compound	symmetry	method	V/N [Å3/atom]	measured
Ca$_4$GeRh	C2/c, No. 15	DFT-r2SCAN	28.3	-
LiO$_{15}$Ta$_6$	Pmc2$_1$, No. 26	DFT-r2SCAN	13.3	-
PoRb$_2$S$_2$Ti	Cmcm, No. 63	r²SCAN+rVV10	31.0	-
CrO$_6$PbRe	P312, No. 149	r²SCAN+U	13.4	-
Ac$_3$AuO$_6$	P2/m, No. 10	DFT-r2SCAN	17.0	-
Cr$_4$NbSn	F$\bar{4}$3m, No. 216	DFT-r2SCAN	13.8	-
Mg$_2$Pd$_5$Pt$_4$	P$\bar{1}$, No. 2	DFT-r2SCAN	15.2	-
Cl$_2$Ni$_5$O$_{12}$Se$_4$	P$\bar{1}$, No. 2	r²SCAN+U	14.5	-
Ag$_4$Ga$_3$La$_2$Zn	P$\bar{4}$m2, No. 115	DFT-r2SCAN	21.1	-
ordered Cs$_{0.5}$Rb$_{1.5}$WS$_4$	P$\bar{3}$m1, No. 164	r²SCAN+rVV10	35.8	-
AuBr$_6$Cs$_2$Pd	I4/mmm, No. 139	r²SCAN+rVV10	30.2	-
As$_2$CuO$_8$Pb$_2$	C2/m, No. 12	r²SCAN+U	15.8	-
BiPd$_2$Zn	P4/mmm, No. 123	DFT-r2SCAN	17.6	-
Ca2MgRh5Si2	P4/mbm	DFT-r2SCAN	16.3	-
In$_5$Mg$_6$Sn	Immm, No. 71	DFT-r2SCAN	22.8	-
LaMg$_4$	Immm, No. 71	DFT-r2SCAN	26.4	-
C$_{10}$H$_4$N$_2$S$_6$	P$\bar{1}$, No. 2	r²SCAN+rVV10	13.8	volume = 14.64 Å³/atom (295 K, diffraction)
FeNbV	Amm2, No. 38	DFT-r2SCAN	14.3	-
Ti6Sb2P	P-62m	DFT-r2SCAN	17.4	-
C14H10FNOS	P-1	r²SCAN+rVV10	9.8	-
RbTlGa2I4	P2/m	r²SCAN+rVV10	39.7	-
F$_8$Ge$_2$Si	C2/m, No. 12	r²SCAN+rVV10	14.5	-
Ca2MnGeO6	P21/c	r²SCAN+U	10.4	-
CGe$_2$NZr$_4$	P$\bar{3}$m1, No. 164	DFT-r2SCAN	16.2	-